DFT results

- wurtzite boron phosphide (P6_3mc, #186): SevenNet-l3i5 (machine-learned potential) volume 11.8 Å³ per atom [observed: BP (F-43m): volume = 11.68 Å³/atom (diffraction)]
- Mn3Co2O5 (manganese cobalt oxide) (R-3m, #166): CHGNet 0.3.0 (machine-learned potential) shear modulus (Hill average) 31.35 GPa, Young's modulus (Hill average) 86.41 GPa, elastic constant C11 165.0 GPa, elastic constant C12 99.82 GPa, elastic constant C13 93.07 GPa, elastic constant C33 163.5 GPa
- ordered MoS1.5Se0.5 (C2/m, #12), (100) biaxial strain, ε = +1.6%: PBE+D3(BJ) volume 18.4 Å³ per atom
- α-aluminum fluoride, (0001) biaxial strain, ε = +1%: PBEsol lattice constant a 5.029 Å, lattice constant c 12.49 Å, density 3.058 g/cm³, mean distance to the nearest neighbour 1.811 Å, shortest distance from Al to its first shell of neighbours 1.811 Å, longest distance from Al to its first shell of neighbours 1.811 Å [observed: unstrained AlF3 (R-3c): density = 3.197 g/cm³ (293 K); unstrained AlF3 (VF3 type, R-3c): a = 4.925, c = 12.448 Å]
- klockmannite copper(II) selenide: revPBE volume 21.6 Å³ per atom [observed: volume = 19.31 Å³/atom (diffraction)]
- Na2Sb4O11 (R-3c, #167), (10-10) biaxial strain, ε = +2%: r2SCAN mean in-plane stress, positive in tension 4.678 GPa
- β-quartz GeO2 (P6222): MACE-MPA-0 (machine-learned potential) energy relative to the I-4m2 structure 53.75 meV/atom
- yttrium oxychloride (YOCl) (Cmme, #67), keeping the NdOCl lattice: PBEsol (remark: doubtful) hole mass (harmonic mean over directions) 0.916 m_e
- CdMgSTe (R3m), +1% biaxial strain in the (10-10) plane: PBE energy relative to the unstrained cell 1.072 meV/atom, mean in-plane stress, positive in tension 0.660 GPa
- Y2SiWO8 (I-4), +1% uniaxial strain along [001]: PBEsol mean transverse strain -0.223 %
- ordered Cd0.25Zn0.75S0.5Se0.5 (P3m1, #156), -1.2% [1-100] uniaxial strain: r²SCAN0 calculated smallest direct gap 2.709 eV
- iridium oxide (IrO2) (Pa-3, #205): PBEsol bulk modulus 328 GPa
- AgIn4AuSn4 (C2): PBEsol mean distance from the Ag site to its 8 nearest neighbours 2.849 Å
- VW2NbS8 (Pmm2), -1.5% biaxial strain in the (010) plane: PBE+D3(BJ) energy relative to the unstrained cell 6.751 meV/atom, mean in-plane stress, positive in tension -4.044 GPa
- Sr3TiRuO7 (strontium titanium ruthenium oxide) (I4mm, #107), (110) biaxial strain, ε = -4.5%: SevenNet-l3i5 (machine-learned potential) energy relative to the unstrained cell 46.36 meV/atom, mean in-plane stress, positive in tension -13.09 GPa
- Zn4SnSiO8 (I-4): PBEsol shear modulus (Hill average) 31.29 GPa, Young's modulus (Hill average) 86.14 GPa, elastic constant C11 137.4 GPa, elastic constant C12 106.8 GPa, elastic constant C13 102.6 GPa
- intermetallic Ni2Cu (Fm-3m, #225), at a pressure of 20 GPa: optB88-vdW net moment 0.30 μB per atom
- copper gallium oxide (CuGaO2) (Cmc2_1, #36), at a pressure of 5 GPa: PBEsol volume 11.0 Å³ per atom [observed: CuGaO2 (R-3m) at ambient pressure: volume = 11.32 Å³/atom (diffraction)]
- CdTeMoO6 (P-421m): rev-vdW-DF2 volume 14.1 Å³ per atom [observed: volume = 14.07 Å³/atom (293 K, diffraction)]
- AlCu (R-3m), +1% biaxial strain in the (10-10) plane: PBE (remark: doubtful) mean Fermi velocity 7.680 10⁵ m/s
- monoclinic sodium nickel oxide: PBE largest spin moment on one atom 0.720 μB [observed: ordered moment = 1 μB (monoclinic Jahn-Teller distorted layered structure, powder, for Ni, neutron diffraction)]
- TaWN2 (tantalum tungsten nitride) (P-6, #174): PBEsol density 14.83 g/cm³, mean distance to the nearest neighbour 2.062 Å, lattice constant a 5.138 Å, lattice constant c 5.770 Å, mean distance from the W site to its 6 nearest neighbours 2.135 Å
- InSe, sheet: CHGNet 0.3.0 (machine-learned potential) (remark: without LO-TO splitting) top optical phonon 166 cm⁻¹
- SnSiO4 (P-421m): PBE volume 10.2 Å³ per atom